{"compound": "C15 MgCu2", "method": "revPBE+D3", "B_0 [GPa]": 114, "expt.": "bulk modulus 88 GPa"}
{"compound": "trigonal VFeSb", "space_group": "P-3m1", "method": "r2SCAN meta-GGA", "B_0 [GPa]": 100}
{"compound": "monoclinic Bi5In2O12", "space_group": "C2/m", "method": "r2SCAN meta-GGA", "B_0 [GPa]": 116}
{"compound": "triclinic IrMoSe4", "space_group": "P1", "method": "r2SCAN+rVV10", "B_0 [GPa]": 48}
{"compound": "tetragonal Ni2CuAgN", "space_group": "P4/mmm", "method": "r2SCAN meta-GGA", "B_0 [GPa]": 192}
{"compound": "tetragonal Cr4Mn", "space_group": "I4/m", "method": "r2SCAN meta-GGA", "B_0 [GPa]": 71}
{"compound": "α-GeTe", "space_group": "R3m", "method": "RPBE", "B_0 [GPa]": 23, "expt.": "bulk modulus 36.7 GPa (resonant ultrasound spectroscopy at room temperature)"}
{"compound": "cubic K", "space_group": "Im-3m", "method": "vdW-DF2", "B_0 [GPa]": 4, "expt.": "bulk modulus 3.4 GPa (from measured elastic constants)"}